When BaTiO3 (R3m) is measured, the volume is 12.84 Å³/atom (diffraction). Within PBE, rhombohedral barium metatitanate is found to have an average volume per atom of 13.4 A^3/atom. Within PET-OMat-S (machine-learned potential), La2ZnTi3O10 (No. 119) is found to have an average volume per atom of 12.6 A^3/atom. Within PBEsol, Th2Co17 (No. 166) is found to have an average volume per atom of 12.4 A^3/atom. SnSTe (P3m1) (+2% uniaxial strain along [0001]) was studied in PBE+D3(BJ), where its average volume per atom equals 26.4 A^3/atom. Sn4C3Ge (No. 156) (uniaxially strained by -1.5% along [0001]) was studied in rev-vdW-DF2, where its average volume per atom equals 18.9 A^3/atom. Within optB88-vdW, K2RbBiCl6 (Fm-3m) (at 3 GPa) is found to have an average volume per atom of 33.4 A^3/atom. Within PBEsol, TiMo7 (No. 229) is found to have an average volume per atom of 15.3 A^3/atom. Within CHGNet 0.3.0 (machine-learned potential), L10 PdFe (remark: doubtful: it relaxed to a cell whose proportions differ from the given one's by over 8%) is found to have an average volume per atom of 13.9 A^3/atom. Ga3Al2As4Sb (R3m) was studied in GFN1-xTB (tight binding), where its average volume per atom equals 24.0 A^3/atom. MgCdSi (No. 119) was studied in PBEsol, where its average volume per atom equals 21.6 A^3/atom. Within PBE, Al3NO3 (No. 166) (uniaxially strained by +1% along [0001]) is found to have an average volume per atom of 9.4 A^3/atom. PtNi3Si4 (No. 6) was studied in PBE, where its average volume per atom equals 13.0 A^3/atom. Within PET-OMat-S (machine-learned potential), Cd2HfTiO6 (No. 146) is found to have an average volume per atom of 12.3 A^3/atom. Within PET-OMAD-S (machine-learned potential), Ag2Cd (No. 139) is found to have an average volume per atom of 17.6 A^3/atom. CuGeSb2S5 (No. 156) (+0.5% isotropic strain within the (0001) plane) was studied in rev-vdW-DF2, where its average volume per atom equals 20.8 A^3/atom. zirconium(IV) selenide (No. 141) was studied in PBE+D3(BJ), where its average volume per atom equals 25.3 A^3/atom. Within PBE, In3Al2BN6 (No. 157) (uniaxially strained by +1% along [0001]) is found to have an average volume per atom of 12.4 A^3/atom. In experiments on unstrained MnSe (P63mc), the volume is 24.70 Å³/atom (diffraction). NiAs-type manganese monoselenide (No. 194) (uniaxially strained by -1% along [1-100]) was studied in PET-OMat-S (machine-learned potential), where its average volume per atom equals 19.0 A^3/atom. Within LDA, SnZnSeTe (No. 160) is found to have an average volume per atom of 28.1 A^3/atom. TiMoCu4 (No. 216) was studied in PET-OMat-S (machine-learned potential), where its average volume per atom equals 13.3 A^3/atom. Ga4PBi2Sb (No. 121) (P = 2 GPa) was studied in PBEsol, where its average volume per atom equals 26.6 A^3/atom. wolframite-type scandium orthotantalate (No. 13) was studied in SevenNet-0+D3(BJ) (machine-learned potential), where its average volume per atom equals 11.8 A^3/atom. Within MACE-MPA-0 (machine-learned potential), MoSnSi (No. 153) (-1% isotropic strain within the (0001) plane) is found to have an average volume per atom of 16.1 A^3/atom. TaNbN2 (No. 174) was studied in PBEsol, where its average volume per atom equals 11.2 A^3/atom.